formula  symmetry  observed  theory  result
Ba3Nb2O7  I4/mmm  -  r2SCAN meta-GGA  ρa(300 K) 14 μΩ cm; ρc(300 K) 230 μΩ cm
CaNiSi2  Cmcm  -  r2SCAN meta-GGA  ρa(300 K) 18 μΩ cm; ρb(300 K) 32 μΩ cm; ρc(300 K) 14 μΩ cm
Mo3B2  P4/mbm  -  r2SCAN meta-GGA  ρa(300 K) 19 μΩ cm; ρc(300 K) 28 μΩ cm
Ta8Rh  I4/mmm  -  r2SCAN meta-GGA  ρa(300 K) 35 μΩ cm; ρc(300 K) 14 μΩ cm
Ca3Pd2Ga2  Pbcm  -  GGA-PBEsol  ρa(300 K) 140 μΩ cm; ρb(300 K) 36 μΩ cm; ρc(300 K) 73 μΩ cm
YNi2P2  I4/mmm  -  r2SCAN meta-GGA  ρa(300 K) 21 μΩ cm; ρc(300 K) 14 μΩ cm
hexagonal VB2  -  resistivity = 16 μΩ cm, resistivity = 16 μΩ cm (AlB2 type, 293 K)  r2SCAN meta-GGA  ρa(300 K) 9.2 μΩ cm; ρc(300 K) 6.4 μΩ cm
Ta4NiP  P4/mcc  -  PBEsol + spin-orbit coupling  ρa(300 K) 100 μΩ cm; ρc(300 K) 57 μΩ cm
MgB  R-3m  -  r2SCAN meta-GGA  ρa(300 K) 5.0 μΩ cm; ρc(300 K) 8.3 μΩ cm
D022 VNi3  -  -  r2SCAN meta-GGA  ρa(300 K) 14 μΩ cm; ρc(300 K) 13 μΩ cm
Mo2RhPt  Pmm2  -  r2SCAN meta-GGA  ρa(300 K) 10 μΩ cm; ρb(300 K) 11 μΩ cm; ρc(300 K) 14 μΩ cm
Ta4Nb4Ru  I4/mmm  -  r2SCAN meta-GGA  ρa(300 K) 35 μΩ cm; ρc(300 K) 16 μΩ cm
Sc2NiAg  P4/mmm  -  r2SCAN meta-GGA  ρa(300 K) 21 μΩ cm; ρc(300 K) 21 μΩ cm
SmPtSn  P-62m  -  r2SCAN meta-GGA  ρa(300 K) 48 μΩ cm; ρc(300 K) 24 μΩ cm
W2N  P63/mmc  W2N (β, Fm-3m): resistivity = 71 μΩ cm (298 K)  PBEsol + spin-orbit coupling  ρa(300 K) 22 μΩ cm; ρc(300 K) 28 μΩ cm
La2Rh2Ga  Cmce  -  r2SCAN meta-GGA  ρa(300 K) 140 μΩ cm; ρb(300 K) 220 μΩ cm; ρc(300 K) 140 μΩ cm
Y3Mg3PdCuZn  P-6  -  r2SCAN meta-GGA  ρa(300 K) 53 μΩ cm; ρc(300 K) 26 μΩ cm
Fe6Si2B  P-62m  -  GGA-PBEsol  ρa(300 K) 35 μΩ cm; ρc(300 K) 19 μΩ cm
CuAu-I-type MnPt  -  resistivity = 21 μΩ cm (polycrystal, 300 K)  GGA-PBEsol  ρa(300 K) 10 μΩ cm; ρc(300 K) 13 μΩ cm
CrB-type SrSi  -  -  r2SCAN meta-GGA  ρa(300 K) 50 μΩ cm; ρb(300 K) 98 μΩ cm; ρc(300 K) 24 μΩ cm
TiGeSi  Cmcm  -  r2SCAN meta-GGA  ρa(300 K) 17 μΩ cm; ρb(300 K) 49 μΩ cm; ρc(300 K) 15 μΩ cm
Ni3B  Pnma  resistivity = 21 μΩ cm (298 K), resistivity = 21 μΩ cm (295 K)  r2SCAN meta-GGA  ρa(300 K) 29 μΩ cm; ρb(300 K) 14 μΩ cm; ρc(300 K) 14 μΩ cm
ZrSi2-type HfSi2  -  resistivity = 50 μΩ cm (295 K), resistivity = 45 μΩ cm  PBEsol + spin-orbit coupling  ρa(300 K) 15 μΩ cm; ρb(300 K) 38 μΩ cm; ρc(300 K) 12 μΩ cm
V5RuSi2  P-4m2  -  r2SCAN meta-GGA  ρa(300 K) 56 μΩ cm; ρc(300 K) 40 μΩ cm
LiCu2P2  I4/mmm  -  r2SCAN meta-GGA  ρa(300 K) 11 μΩ cm; ρc(300 K) 8.5 μΩ cm
Sc4Ni3Rh  Pmmm  -  r2SCAN meta-GGA  ρa(300 K) 12 μΩ cm; ρb(300 K) 8.3 μΩ cm; ρc(300 K) 8.8 μΩ cm
Y3NiPt2Zn3  P-62m  -  PBEsol + spin-orbit coupling  ρa(300 K) 78 μΩ cm; ρc(300 K) 32 μΩ cm
UPdAs2  P4/nmm  -  GGA-PBEsol  ρa(300 K) 26 μΩ cm; ρc(300 K) 230 μΩ cm
Zr3AlC  Cmcm  -  r2SCAN meta-GGA  ρa(300 K) 21 μΩ cm; ρb(300 K) 93 μΩ cm; ρc(300 K) 52 μΩ cm
HfCo2Si2  I4/mmm  -  r2SCAN meta-GGA  ρa(300 K) 18 μΩ cm; ρc(300 K) 7.5 μΩ cm
Hf2ZrN  Cmmm  -  PBEsol + spin-orbit coupling  ρa(300 K) 30 μΩ cm; ρb(300 K) 23 μΩ cm; ρc(300 K) 18 μΩ cm
K2NiF4-type Sr2FeO4  -  -  GGA-PBEsol  ρa(300 K) 44 μΩ cm; ρc(300 K) 360 μΩ cm